Sr2ScAlO5 (space group Ima2, orthorhombic), ion: Cu, by: interstitial, directions: 1 | a search for hops corrected in HSE06 (with a learned potential, which alone relaxed some or all structures) | migration barrier for interstitial Cu along the easiest path, by HSE06 1.10 eV
HfOS (hafnium oxysulfide) (space group P213, cubic) | HSE06 | theoretical band gap 3.99 eV
NaSc7Zr2N10 (space group R3m, rhombohedral) | LDA | density 4.83 g/cm³ | energy above competing phases 45 meV/atom | states at Fermi level 0.03 per eV per atom
PbBi2Te7 (space group P-3m1, trigonal) | r2SCAN+rVV10 | shear modulus 16 GPa | Young's modulus 41 GPa
L12 cerium trialuminide | r²SCAN | bulk modulus 70 GPa; vs experimental value: CeAl3 (P63/mmc): bulk modulus = 46 GPa
Mg8MoSn7Sb15Te (space group P1, triclinic), (101) slab | r²SCAN | surface energy 0.46 J/m²
Sc4TaN4 (space group P3m1, trigonal) | r²SCAN (remark: the magnetic order is undecided) | largest atomic moment 0.15 μB | magnetisation 0.10 T | size of the spin polarisation at Fermi level 5 % | lead of parallel spins over the best other order 0.0 meV per magnetic atom
LaSbTe (space group P4/nmm, tetragonal) | r2SCAN+rVV10 | volume 31.1 Å³ per atom
Ba3Ca4Ge13 (space group P21/m, monoclinic) | r²SCAN | density 4.95 g/cm³ | cohesive energy 3.80 eV/atom | states at Fermi level 0.132 per eV per atom
ZrTi4MoO13 (space group C2/m, monoclinic) | r2SCAN+rVV10 | shear modulus 55 GPa | Young's modulus 144 GPa
Li2AgMn2SiTe6 (space group C2, monoclinic) | r²SCAN | largest atomic moment 4.29 μB | magnetisation 0.29 T | size of the spin polarisation at Fermi level 100 % | lead of parallel spins over the best other order 19 meV per magnetic atom
HgRh2S4 (space group Fd-3m, cubic) | r²SCAN | magnetic moment 0.00 μB per atom
Mo2GaB2 (space group Pmmn, orthorhombic) | GGA-PBEsol | magnetic moment 0.00 μB per atom
LiMg2IrAg2 (space group P-3m1, trigonal) | RPBE (remark: +2.50 eV on another face) | adsorption energy of C by RPBE 3.19 eV
ScBe2 (space group P6/mmm) | r²SCAN | volume 13.8 Å³ per atom
TlBa2NbO6 (space group Fm-3m, cubic) | r²SCAN | shear modulus 66 GPa | Young's modulus 172 GPa
B2 caesium iodide | r2SCAN+rVV10 | volume 46.7 Å³ per atom; vs experimental value: volume = 47.62 Å³/atom (diffraction)
Ru2GaP (space group P21) | r2SCAN+rVV10 | magnetic moment 0.00 μB per atom
La4Si2PO8Cl (space group P21, monoclinic) | r2SCAN+rVV10 | bulk modulus 53 GPa
BaLaAlO4 (space group Pnma, orthorhombic) | HSE06 | volume 13.6 Å³ per atom
Mn15FeV4N20 (space group P-4, tetragonal), neutral missing N atom (Va_N) | r²SCAN | change of the net moment by a vacancy 1.01 μB
Mo2Te3Se (space group P3m1, trigonal) | the study of doping limits (r2SCAN+rVV10, against HSE06's band edges) | n-type doping limit below the conduction-band bottom -0.99 eV
BaPt8HgSi8 (space group P4/m), interstitial He | r²SCAN | binding energy of one added He atom -0.25 eV | volume that one added He atom takes up 2.4 Å³ | change of the cell's net moment with one He atom added 0.00 μB
Na(NH3)I (space group P21/m) | HSE06 | theoretical band gap 4.61 eV